Calculated properties

1. ordered Sn$_{0.25}$Ge$_{0.75}$Te$_{0.25}$Se$_{0.75}$ in Pm, +0.8% biaxial strain in the (001) plane: DFT (LDA) cell volume per atom 24 A^3/atom
2. AlGa4BN6 in P3m1: MACE-MPA-0 (machine-learned potential) cell volume per atom 11 A^3/atom
3. L12 Ag$_3$In in Pm-3m: SevenNet-l3i5 (machine-learned potential) cell volume per atom 19 A^3/atom; vs lab value: volume = 17.79 Å³/atom (diffraction)
4. Sr$_4$Mn$_3$F$_{14}$ in P-62m: PBE+U cell volume per atom 15 A^3/atom
5. FePtNi in P3m1, +1% biaxial strain in the (0001) plane: DFT (LDA) cell volume per atom 12 A^3/atom
6. Ga3AlP4 in P3m1, +2% uniaxial strain along [0001]: MACE-MPA-0 (machine-learned potential) cell volume per atom 21 A^3/atom
7. HfTaC2 in R-3m, -1.5% biaxial strain in the (0001) plane: MACE-MPA-0 (machine-learned potential) cell volume per atom 12 A^3/atom
8. WC-type molybdenum phosphide, -1% biaxial strain in the (10-10) plane: DFT (PBE) cell volume per atom 14 A^3/atom; vs lab value: unstrained MoP (P-6m2): volume = 14.35 Å³/atom (diffraction)